First-principles data

We ran PBEsol on ordered K₀.₅Na₀.₅Br in P4/mmm and found that its bulk modulus K is 18 GPa. When NaI in Fm-3m is calculated with LDA, the bulk modulus K is 21 GPa. Measurements on it find a bulk modulus of 15 GPa (cubic, polycrystal, 293 K). When Al2NP in P3m1 is calculated with PET-OMAD-S (machine-learned potential), the bulk modulus K is 111 GPa. We ran PBEsol on hexagonal close-packed K and found that its bulk modulus K is 4 GPa. In the lab, K (phase not stated) shows a bulk modulus of 3.2 GPa (measurement temperature between 1 and 300 K). When W₂IrPt in Pmm2 is calculated with PBEsol, the bulk modulus K is 347 GPa. When zinc-blende ZnSe (-1% uniaxial strain along [111]) is calculated with PBEsol, the bulk modulus K is 67 GPa. In the lab, unstrained ZnSe (F-43m) shows a bulk modulus of 62.4 GPa. When TiVSi2 in P4/mmm is calculated with MACE-MPA-0 (machine-learned potential), the bulk modulus K is 114 GPa. We ran PBEsol on face-centered cubic Au and found that its bulk modulus K is 177 GPa. When it is measured, the bulk modulus is 166 GPa (fcc).